Computed values

When a freestanding sheet of ZrTe2 [P-3m1, no. 164] (1 monolayer) is calculated with PBE+D3(BJ), the calculated band-gap energy is 0.0 eV. When ordered In0.75Ga0.25P [P-43m, no. 215] is calculated with r2SCAN, the calculated band-gap energy is 1.2 eV. Experimentally, In0.75Ga0.25P (P63mc) has a band gap of 1.6 eV (nanostructure, 10 K, photoluminescence assigned to band-to-band emission).